Calculations on AlLiO₂ in R3̄m with DFT-HSE06 yield a calculated least direct gap of 8.07 eV. Calculations on AuBO₃ in R3̄ with DFT-HSE06 yield a calculated least direct gap of 2.20 eV. Calculations on Ir₂MgSe₄ in Fd3̄m with DFT-HSE06 yield a calculated least direct gap of 1.91 eV. With DFT-HSE06, we obtain for TaO₅As in P4/n a calculated least direct gap of 5.65 eV. Calculations on matlockite-type YOCl with DFT-HSE06 yield a calculated least direct gap of 6.44 eV. Calculations on vacancy-ordered double perovskite SnCs₂Cl₆ in Fm3̄m with DFT-HSE06 yield a calculated least direct gap of 3.94 eV. In the lab, SnCs2Cl6 (Fm-3m) shows an optical gap of 4.89 eV (powder, diffuse reflectance). With r2SCAN+rVV10, we obtain for MgAl2Te4 in I-4 a calculated least direct gap of 2.58 eV. Calculations on PbAc2I2 in R-3m with rev-vdW-DF2 yield a calculated least direct gap of 0.44 eV.